- A7 P (R-3m): r2SCAN+rVV10 volume 15.8 Å³/atom [measured: P (Cmce): volume = 19.03 Å³/atom (293 K, diffraction)]
- Ag2Au5Zn2In (P4/mbm): DFT (r2SCAN) volume 17.9 Å³/atom
- AgAlSnTe4 (I-4): r2SCAN+rVV10 volume 33.0 Å³/atom
- Rb3CePu2Te6 (C2/m): r2SCAN+rVV10 volume 39.0 Å³/atom
- NiNF (P-3m1): r2SCAN+rVV10 volume 9.8 Å³/atom
- La4Bi3N2 (C2/m): r2SCAN+rVV10 volume 30.3 Å³/atom
- Na3Cr3VO8 (C2): r2SCAN+U volume 10.8 Å³/atom
- Ca3Ag3In (C2/m): DFT (r2SCAN) volume 26.5 Å³/atom
- SrMgAmRuO6 (Pc): DFT (r2SCAN) volume 12.0 Å³/atom
- Zr2Rh4Pt2B (I4/mmm): DFT (r2SCAN) volume 14.7 Å³/atom
- MoCrP2 (Imm2): DFT (r2SCAN) volume 13.8 Å³/atom
- La5Cu6O4S7 (Imma): DFT (r2SCAN) volume 17.7 Å³/atom
- Mg2AuGa8 (P4/mmm): DFT (r2SCAN) volume 18.2 Å³/atom
- Y2Ni4GeP3 (P4mm): DFT (r2SCAN) volume 14.4 Å³/atom
- Mn4FeCo10Ge5 (R-3m): DFT (r2SCAN) volume 11.5 Å³/atom
- BaLaAgS3 (Pnma): r2SCAN+rVV10 volume 24.9 Å³/atom
- Sr2Pt2Ga (C2/c): DFT (r2SCAN) volume 23.5 Å³/atom
- KRuBr5 (P-1): r2SCAN+rVV10 volume 28.8 Å³/atom
- V5P4 (I4/m): DFT (r2SCAN) volume 14.1 Å³/atom
- PaTiBr6 (C2/m): r2SCAN+U+rVV10 volume 31.9 Å³/atom
- LaFeN3 (P21/m): DFT (r2SCAN) volume 13.1 Å³/atom
- V2RuGe (Ama2): DFT (r2SCAN) volume 13.3 Å³/atom
- Tl2Sn3Te4 (C2/m): r2SCAN+rVV10 volume 34.2 Å³/atom
- Na3TeO3F3 (R3): DFT (r2SCAN) volume 13.3 Å³/atom
- RbPdAs (C2/m): r2SCAN+rVV10 volume 26.1 Å³/atom
- K4AsH (C2/c): r2SCAN+rVV10 volume 36.2 Å³/atom
- Pb2TiVO6 (I4mm): r2SCAN+U volume 13.5 Å³/atom
- Cs2KU2Si4O14 (P2/m): r2SCAN+U volume 16.6 Å³/atom [measured: Cs2KU2Si4O14 (Cmmm): volume = 16.42 Å³/atom (296 K, diffraction)]
- TlCaMnBr5 (C2/c): r2SCAN+U+rVV10 volume 33.7 Å³/atom
- Mg5ZrAu4 (P4/mmm): DFT (r2SCAN) volume 18.5 Å³/atom
- Ba3MgPtO6 (R-3c): DFT (r2SCAN) volume 15.4 Å³/atom
- C15H12F3N3 (P-1): r2SCAN+rVV10 volume 9.3 Å³/atom